ZnAgCu₂ (#123), on the lattice of Pd2AgZn; r2SCAN meta-GGA (remark: without LO-TO splitting); highest phonon wavenumber at q = 0 (without LO–TO splitting) 164 1/cm
BeCd3S2Se2 (R3m), -0.5% biaxial strain in the (10-10) plane; DFT (PBEsol); calculated minimum direct energy gap 0.830 eV
LaHfNbO6 (P-31c), +0.5% biaxial strain in the (0001) plane; r2SCAN meta-GGA; lowest zone-center optical phonon frequency (negative if imaginary) 66.55 1/cm; ε_∞ (isotropic average) 4.319; long-wavelength refractive index n_∞ averaged over polarisation directions 2.078; optical anisotropy Δn (n_e − n_o) -0.189
NiLaCa₂Ba (#123); CHGNet 0.3.0 (machine-learned potential); cell volume per atom 38 Å³/atom
Pt2CdCu (P4/mmm); r2SCAN meta-GGA; density 15.50 g/cm^3; mean distance to the closest neighbouring atom 2.673 angstrom; unit-cell parameter a 2.895 angstrom; unit-cell parameter c 7.235 angstrom; mean distance between the copper site and the 12 closest atoms 2.706 angstrom
AlPO₄ (#4), -2.4% biaxial strain in the (001) plane; DFT (PBEsol); cell volume per atom 15 Å³/atom; vs experimental value: unstrained AlPO4 (P3221): volume 12.88 Å³/atom (298 K, diffraction)
AlZr₂C (#160), on the lattice of Ti2AlC; r2SCAN meta-GGA; electronic density of states near the Fermi level (within about 0.2 eV) 0.606 states/eV per atom; average v_F 3.324 10⁵ m/s
Co₃ScB₂ (#191), +1% uniaxial strain along [11-20]; HSE06 hybrid DFT; electronic density of states near the Fermi level (within about 0.2 eV) 0.269 states/eV per atom; ΔE vs. the undeformed cell 1.004 meV/atom; stress along the uniaxial loading direction (positive for tension) 3.480 GPa